Simulation summary

* 2H ε-GaSe, isolated sheet, thickness 1 layer: HSE06@PBE ionization potential (IP) 6.30 eV; vs expt.: GaSe (P-6m2): ionisation energy = 5.4 eV (ultraviolet photoemission in ultrahigh vacuum)
* In3AlP2As2 (Cm), (010) surface, 4.1 Å film: PBEsol ionization potential (IP) 5.38 eV
* ordered Ge0.5Si0.5O2(0 0 1) (P2_1/c), 4.7 Å thick film: vdW-DF-cx ionization potential (IP) 8.09 eV
* Al5P4As (R3m), (11-20) surface, 5.9 Å film: LDA ionization potential (IP) 5.77 eV